DFT results

Compound	Space group	System	Method	Remark	Result	experiment
Mo$_2$Ta (100) surface	Fmmm	7.9 Å film	DFT-r2SCAN	-	work function 3.96 eV	-
ordered HgSe$_{0.5}$Te$_{0.5}$ (11$\bar{2}$0) surface	R3m	9.0 Å film	DFT-PBEsol	-	mean nearest-neighbour distance 2.650 Å; slab thickness d between the centres of the outermost atoms 7.508 Å; minimum interatomic distance 2.603 Å	-
PbS$_2$Zn (010) surface	Cm	5.7 Å film	DFT-PBEsol	doubtful: the cells may differ in a second way, such as a distortion that only some of them made, so their differences needn't come from the stated change	ionization potential 5.14 eV	-
Ba2ZrTiO6	Fm-3m	neutral Ba interstitial, 30-atom cell	DFT (LDA)	doubtful	theoretical width of the largest electronic gap close to E$_F$ 0.259 eV	undoped Ba2ZrTiO6 (alloy, Pm-3m): band gap = 3.3 eV (diffuse reflectance)
barium hexafluorogermanate (11$\bar{2}$0) surface	R$\bar{3}$m	11.2 Å film	HSE06@PBE	-	theoretical VBM–CBM gap 7.88 eV	-
Be2BiI	P3m1	(11-20) surface, 4.1 Å film	DFT-PBEsol	doubtful: the cells may differ in a second way, such as a distortion that only some of them made, so their differences needn't come from the stated change	theoretical VBM–CBM gap 2.11 eV	-
L12 Cu$_3$Pt (111) surface	-	4.3 Å film	MEAM (force field)	-	surface formation energy 1.37 J/m^2	-
ordered HfTa$_{0.5}$Nb$_{0.5}$C$_2$ (110) surface	P4/mmm	4.6 Å film	DFT-PBE	doubtful	density of states N(E) averaged over approximately E$_F$ ± 0.2 eV 0.349 states/eV per atom	-
Al$_2$MnNi	P4/mmm	-	DFT (LDA)	-	total magnetic moment per atom 0.48 μB per atom	Ni0.5Mn0.5Al (alloy, Pm-3m): saturation moment per atom = 0.385 μB (4 K, vibrating sample magnetometry)
ordered HgS$_{0.5}$Te$_{0.5}$	R3m	substitutional selenium impurity at the tellurium site, 1 in 7	DFT-PBE	doubtful	density of states N(E) averaged over approximately E$_F$ ± 0.4 eV 0.082 states/eV per atom	-
Al$_2$CuS$_4$	R3m	2D slab, 1 layer	PBE+D3(BJ)	-	density of states N(E) averaged over approximately E$_F$ ± 0.2 eV 0.351 states/eV per atom	-
O$_4$Pd$_3$Sr	Pm$\bar{3}$n	substitutional nitrogen impurity at the oxygen site, 1 in 16	DFT-PBEsol	-	ΔE$_{sub}$ 2.87 eV	-